formula, symmetry, system, theory, result, expt.
tetragonal Al2ZnCu4Mn, P4/mmm, -, r2SCAN, net magnetization 0.46 Bohr magnetons per atom, -
NbPt2, Immm, -, r2SCAN, atomic volume 15.8 Å^3/atom, volume = 15.60 Å³/atom (diffraction)
monoclinic U2SOTe2, P21/m, 2/2 SL, HSE06, net magnetization 0.67 Bohr magnetons per atom, -
orthorhombic Ga3AsSb2, F222, -, PBEsol, mean density of states in a window of roughly ±0.4 eV centred on EF 0.386 states/eV per atom, -
rhombohedral NbB2, R-3m, -, rSCAN, mean density of states in a window of roughly ±0.4 eV centred on EF 0.139 states/eV per atom, -
tetragonal TiZrSi, P4/nmm, 1/1 SL, v2-sregTM, calculated band-gap energy 0.00 eV, -
tetragonal Al2IrCoBe8, P-4m2, 1/1 SL, PBEsol+DMFT, largest persistent d-electron local moment in the paramagnet 0.033 Bohr magnetons; instantaneous d-shell moment (maximum over sites) 1.295 Bohr magnetons, -
YScTi4Co2, P-1, 2 + 2 superlattice, MACE-MPA-0 (machine-learned potential), compression modulus 84 GPa, -